| crystal | space group | case | theory | remark | result | experiment |
|---|---|---|---|---|---|---|
| MoReS3Te | P3m1 | P = 3 GPa | r²SCAN+D3(BJ)-ATM | - | calculated bandgap energy 0.00 eV | - |
| MnFeCaP2 | I-4m2 | - | PBEsol | - | mass density 5.007 g cm⁻³; mean nearest-neighbour distance 2.356 angstrom; lattice parameter a 3.825 angstrom; unit-cell edge length c 9.649 angstrom; average of the 4 shortest interatomic distances from the Fe site 2.190 angstrom | - |
| Cu2La6SiGeSe14 | P3 | uniaxial strain ∥ [1-100]: -2.4% | PBEsol | - | volume 24.4 Å3/atom | - |
| ZrTi2Pt3Si3 | P3m1 | +2% biaxial strain in the (0001) plane | r2SCAN | - | calculated bandgap energy 1.05 eV | - |
| RbHgAlF6 | P312 | - | N12 | - | volume 17.5 Å3/atom | - |
| Pb4YSr | I-4m2 | - | MS-B86bl | - | ΔEf -0.27 eV atom⁻¹ | - |
| Al2ScN3 | I-4m2 | P = 2.5 GPa | r2SCAN | - | volume 11.5 Å3/atom | - |
| CuAg2PSe4 | I-4 | - | GAM | doubtful | reciprocal of the direction-averaged inverse hole effective mass 0.924 m_e | - |
| LiPbSb | P4/nmm | - | r2SCAN | - | volume 25.9 Å3/atom | - |
| PtIrMo6 | Pm-3 | - | PBEsol | - | volume 15.1 Å3/atom | - |
| zinc sulphide (ZnS) | P3m1 | biaxial ε∥ = +1.6%, (0001) plane | PBEsol | - | volume 19.6 Å3/atom | unstrained ZnS (4-layer polytype, P63mc): volume 19.81 Å³/atom (diffraction) |
| In6CdZn2Y3 | C2/m | - | MACE-MPA-0 (machine-learned potential) | - | modulus of rigidity (Hill average) 34.06 GPa; VRH-averaged elastic modulus E 84.77 GPa; ω_max(Γ) of the simulation cell 167.2 cm^-1; YZnIn2–YCdIn2 mixing energy (P4/mmm endmembers as reference) 2.365 meV atom⁻¹; ν (Hill average) 0.244; longitudinal acoustic velocity (polycrystalline average) 3.789 km/s | - |
| WCdBa2O6 | I4/m | P = 4 GPa | PBEsol | without LO-TO splitting | highest phonon wavenumber at q = 0 (without LO–TO splitting) 837 cm^-1 | WCdBa2O6 (Fm-3m) at ambient pressure: highest zone-centre phonon 845 cm⁻¹ (powder, Raman) |
| Ta2HfN | P4/nmm | - | PET-OMat-S (machine-learned potential) | without LO-TO splitting | highest phonon wavenumber at q = 0 (without LO–TO splitting) 544 cm^-1 | - |
| MgLi2SnTe4 | I-4 | at 2 GPa | WC | without LO-TO splitting | highest phonon wavenumber at q = 0 (without LO–TO splitting) 387 cm^-1 | - |
| Li2CsAs | Pmmn | - | PBEsol | - | volume 26.1 Å3/atom | - |